DFT results

## BiAlS3 (R3c), at 1 GPa
PBEsol results
remark: without LO-TO splitting
highest Γ-point phonon frequency: 353 cm⁻¹

## B31 nickel monosilicide, under an applied pressure of 2 GPa
PET-OMat-S (machine-learned potential) results
cell volume per atom: 12.0 A^3/atom
experimental value: NiSi (Pnma) at ambient pressure: volume 12.09 Å³/atom (diffraction)